First-principles data

At the LDA level, Tl₂Ni₃Se₄ [Fmmm] ([010]–[100] shear strain: +1.2%) (remark: doubtful: the gap is so narrow that the bands may be crossed or inverted) shows a computed minimum direct band gap of 0.051 eV. At the r2SCAN+D3(BJ)-ATM level, C₂H₆Se₆ [P2₁/c] shows a hole eff. mass (directional harmonic avg.) of 2.137 m_0. According to PBEsol+D3, C₄H₆N₄O₃Se₂ [P-1] (under biaxial strain of -2.4% in the (100) plane) has a computed energy band gap of 3.21 eV. At the r2SCAN level, Nb₄Al₃ [I4/mmm] (under biaxial strain of +3% in the (001) plane) shows a strain along the (001) plane normal of -2.029 %. According to r2SCAN, IrCo₂PdSi₄ [Pmmm] has a density of electronic states g(E) within roughly 0.2 eV on either side of the Fermi level of 0.484 states/eV per atom. At the PBEsol level, Rb₃AlF₆ [I4/m] shows a ΔH_f of -3.16 eV/atom. According to PET-OMat-S (machine-learned potential), Zr₂PdNi₃Al₂ [P3m1] has a bulk elastic modulus of 144 GPa. At the HSE06 level, ordered CdS₀.₂₅Se₀.₇₅ [Pmm2] (using the Hg₄SSe₃ cell parameters) shows a computed minimum direct band gap of 1.520 eV and a hole eff. mass (directional harmonic avg.) of 0.314 m_0. According to HSE06, NaLiZnTe2 [P3m1] (-1.5% biaxial strain in the (0001) plane) has a computed minimum direct band gap of 1.857 eV, a hole eff. mass (directional harmonic avg.) of 0.445 m_0, an energy difference ΔE with respect to the unstrained lattice of 3.048 meV atom⁻¹ and a mean in-plane stress (negative in compression) of -1.113 GPa. According to r2SCAN, Tl₂SCl₄Br₂ [I4/mmm] has an elastic stiffness c33 of 28.83 GPa, an elastic stiffness c44 of 12.10 GPa, a VRH Poisson's ratio of 0.287, a polycrystalline longitudinal sound velocity of 2.552 km/s, a speed of sound (shear waves, polycrystal) of 1.396 km/s and a θ_D from elastic constants of 153.6 K. According to BLYP, KCdCl₂Br [P4/mmm] has an average volume per atom of 32.7 Å³ per atom. At the PBEsol level, ordered Ge₄CdSe₀.₅S₂.₅Te₂ [Cm] shows a density ρ of 5.747 g cm⁻³, an average nearest-neighbor distance ⟨d_NN⟩ of 2.600 Å, a cell length a of 31.98 Å, a length of lattice vector b of 3.978 Å, a c lattice constant of 7.087 Å and an interaxial angle β in the conventional cell of 94.33 degrees. According to TASK, TaIrGe [F-43m] has a computed energy band gap of 1.45 eV. Measurements on it find a band gap of 1.64 eV (cubic half-Heusler (LiAlSi-type), ceramic, 300 K, UV-vis diffuse reflectance). At the HSE12s level, Pd₅NiGe₄ [Pm] (uniaxial strain ∥ [100]: -1.5%) shows a density of electronic states g(E) within roughly 0.2 eV on either side of the Fermi level of 0.145 states/eV per atom, an energy difference ΔE with respect to the unstrained lattice of 1.136 meV atom⁻¹ and a stress along the uniaxial loading direction (positive for tension) of -1.341 GPa. According to r2SCAN, BaAuGe₃ [I4mm] has a density of electronic states g(E) within roughly 0.2 eV on either side of the Fermi level of 0.227 states/eV per atom. According to SCAN, Hf₂Co₆B [Fm-3m] (under biaxial strain of -0.75% in the (001) plane) has a computed energy band gap of 0.00 eV.